[PBEsol] Co2Al (P6_3/mmc): E_form = -0.16 eV atom⁻¹
[r2SCAN] Nb3AlN2 (P6_3/mmc): C33 = 349.1 GPa, C44 = 133.4 GPa, Poisson's ratio (Hill) = 0.307, longitudinal acoustic velocity (polycrystalline average) = 7.018 km s⁻¹, polycrystalline transverse sound velocity = 3.706 km s⁻¹, θ_D from the mean sound velocity = 522.8 K
[HSE06+D3(BJ)] C20H10Br8O4 (P-1): computed E_g (direct) = 3.059 eV, hole effective mass (harmonic mean over directions) = 1.980 m0
[rev-vdW-DF2] Hf2ZrVSe8 (C2/m): mean V-site bond distance (CN = 6) = 2.563 Å
[WC] Ca3PbH2 (Cmcm) (remark: doubtful: the gap is so narrow that the bands may be crossed or inverted): computed E_gap = 0.08 eV
[HSE06] LaAlS3 (R-3c): average volume per atom = 20.3 Å^3/atom
[PET-MAD-S 1.6 (machine-learned potential)] vacancy-ordered double perovskite caesium hexachloroplatinate (Fm-3m), ε_[110] = -0.8%, uniaxial: average volume per atom = 30.6 Å^3/atom; vs experimental value: unstrained Cs2PtCl6 (Fm-3m): volume = 29.41 Å³/atom (diffraction)
[LDA] CaSnO3 (P4/mbm): average volume per atom = 12.1 Å^3/atom; vs experimental value: CaSnO3 (Pm-3m): volume = 10.97 Å³/atom (diffraction)
[LDA] P2S2Se (Immm): E_form = -0.10 eV atom⁻¹
[r2SCAN] NbIrCo2 (Amm2), -1% uniaxial strain along [010]: lattice parameter a = 4.235 Å, lattice parameter b = 5.292 Å, c lattice constant = 9.197 Å, mass density = 12.99 g/cm3, mean distance to the closest neighbouring atom = 2.550 Å, minimum first-shell distance around Co = 2.510 Å
[PBEsol] LaGd3Cd12 (P-6m2): computed E_gap = 0.00 eV
[HSE06] HfNi3 (Pmmn), in the unit cell of NbNi3: computed E_gap = 0.00 eV
[SCAN] chalcopyrite MgSiAs2 (I-42d): median energy of optical transitions = 4.532 eV
[TM] CrGa (P2_1), in the unit cell of CrSn: N(E) within ~0.2 eV of E_F = 0.502 states/eV per atom, largest single-site spin moment (m_max) = 3.628 μ_B
[r2SCAN] Lu3MnFeSb3O14 (R-3m), in the unit cell of La3MnFeSb3O14: mean distance to the closest neighbouring atom = 2.068 Å, mean Lu-site bond distance (CN = 8) = 2.486 Å
[PBEsol] CaZrSeO6 (P312): electron band mass = 0.55 m0
[SevenNet-l3i5 (machine-learned potential)] BaSr3Sc2O6 (C2) (remark: without LO-TO splitting): highest Γ-point phonon frequency = 458 cm-1
[DD-RSH-CAM] CsCuF6 (R-3), biaxially strained by +1% in the (10-10) plane: computed E_g (direct) = 6.208 eV
[LDA] V4N (Pm-3m): N(E) within ~0.2 eV of E_F = 1.211 states/eV per atom, C11 = 323.7 GPa, C12 = 227.8 GPa, C44 = -13.70 GPa
[r2SCAN] Cs2AgBiCl6 double perovskite (Fm-3m), -2.25% biaxial strain in the (001) plane: hole effective mass (harmonic mean over directions) = 0.387 m0, energy relative to the unstrained structure = 6.399 meV/atom, mean in-plane stress σ_∥ (positive = tensile) = -1.433 GPa
[r2SCAN] MgNa2SnS4 (I-4): θ_D from the mean sound velocity = 215.0 K
[PET-OMat-S (machine-learned potential)] ScTi4Mg5 (P4/mmm): lowest zone-center optical phonon frequency (negative if imaginary) = 60.89 cm-1
[LDA] Sn4Ge3Si3 (Imm2), -4.5% equibiaxial strain in (001), other strain components zero: N(E) within ~0.2 eV of E_F = 0.070 states/eV per atom, energy relative to the unstrained structure = 53.73 meV/atom, mean in-plane stress σ_∥ (positive = tensile) = -8.327 GPa
[PET-OMat-S (machine-learned potential)] V3Rh3Co2 (Immm): Hill shear modulus = 90.82 GPa, VRH Young's modulus = 238.7 GPa, Poisson's ratio (Hill) = 0.314, longitudinal acoustic velocity (polycrystalline average) = 5.988 km s⁻¹, polycrystalline transverse sound velocity = 3.116 km s⁻¹, θ_D from the mean sound velocity = 443.1 K